First-principles data

SnHfS2Se2 [C2/m] was studied in BEEF-vdW, where its calculated widest gap near the Fermi level equals 0.727 eV and its calculated gap between filled and empty levels equals 0.727 eV.
Ag_{W} in AlWO4 [C2/m] (substituted fraction x = 1/8) was studied in TPSS (remark: doubtful), where its calculated widest gap near the Fermi level equals 0.469 eV.
Within PBE0@PBE, Zr_{Hf} (next to 6 Se) in ordered HfS0.5Se1.5 [P3m1] (substituted fraction x = 1/8) is found to have a calculated widest gap near the Fermi level of 1.892 eV and a calculated gap between filled and empty levels of 1.892 eV. Measurements on undoped HfS0.5Se1.5 (alloy, P-3m1) find a band gap of 1.35 eV (300 K, optical absorption edge).
Neutral Al_{i} in Al3In3PAs5 [R3] (supercell size: 24 atoms) was studied in PBEsol+D3(BJ), where its calculated widest gap near the Fermi level equals 0.374 eV and its calculated gap between filled and empty levels equals 0.000 eV.
Within r2SCAN+rVV10, TaInMn2O6 [R3] is found to have a calculated widest gap near the Fermi level of 2.120 eV and a calculated gap between filled and empty levels of 2.120 eV.
Within N12, O substituting for N (site 2 of 4) in Sc5GaN6 [Pmmm] (1 in 24) is found to have a calculated widest gap near the Fermi level of 0.268 eV and a calculated gap between filled and empty levels of 0.000 eV.
Sc substituting for Cd in zinc-blende CdS [F-43m] (1 in 16) was studied in DFT (PBEsol), where its calculated widest gap near the Fermi level equals 1.195 eV and its calculated gap between filled and empty levels equals 0.000 eV. Measurements on undoped CdS (sphalerite, F-43m) find a band gap of 2.4 eV.
Within HSE06 hybrid DFT, C_{N} in Zn2AcPN4 [I-42m] (substituted fraction x = 1/16) (remark: doubtful: a hybrid seldom loses a moment, so this one has probably kept a false state from its start) is found to have a calculated widest gap near the Fermi level of 1.987 eV, a calculated gap between filled and empty levels of 0.000 eV, a net spin moment of the cell of 0.000 μB and a largest spin moment on one atom of 0.000 μB.